α-MoSi2 [I4/mmm] | RPBE | mean atomic volume: 13.8 Å³ per atom; vs lab value: volume = 13.42 Å³/atom (diffraction)
Ti2Ga [P63/mmc] | HSEsol | unit cell dimension a: 4.479 Å | c: 5.426 Å; vs lab value: a = 4.51 Å (NiAs type)
VCl3 [R-3] | revTPSS (remark: it relaxed far from the starting structure) | net magnetization: 0.50 μ_B/atom
ordered GaSn$_{0.5}$Ge$_{0.5}$S$_3$ [Fdd2, no. 43] | HSEsol | theoretical band gap: 2.05 eV
brownmillerite Ca$_2$Fe$_2$O$_5$ | r²SCAN0 (remark: in its own antiferromagnetic order) | net magnetization: 0.00 μ_B/atom
alpha-spodumene (LiAlSi$_2$O$_6$) | SCAN | mean atomic volume: 9.7 Å³ per atom; vs lab value: volume = 9.71 Å³/atom (293 K, diffraction)
InNbO$_4$ [P2/c, no. 13] | HSE06+D3 | elastic stiffness coefficient c$_{33}$: 310 GPa | elastic stiffness coefficient c$_{44}$: 74.0 GPa | elastic stiffness coefficient c$_{66}$: 66.3 GPa
Cs$_2$Ag$_2$TiS$_4$ [P4$_2$/mcm, no. 132] | r²SCAN+D3 | theoretical smallest direct band-gap energy E$_g$,dir: 2.09 eV
Ni$_3$V$_2$O$_8$ [Cmce, no. 64] | rVV10 | elastic stiffness coefficient c$_{33}$: 215 GPa | elastic stiffness coefficient c$_{44}$: 57.8 GPa | elastic stiffness coefficient c$_{66}$: 60.9 GPa
C16 Zr2Ni [I4/mcm] | B3LYP | mean atomic volume: 18.8 Å³ per atom; vs lab value: volume = 18.47 Å³/atom (diffraction)
Zr$_2$InC MAX phase [P6$_3$/mmc, no. 194] | vdW-DF3-opt2 | bulk elastic modulus: 125 GPa; vs lab value: bulk modulus = 127 GPa (211 MAX phase, hexagonal, powder, high-pressure XRD in DAC)
Y$_5$Pb$_3$ [P6$_3$/mcm, no. 193] | HSEsol | unit cell dimension a: 8.940 Å | c: 6.576 Å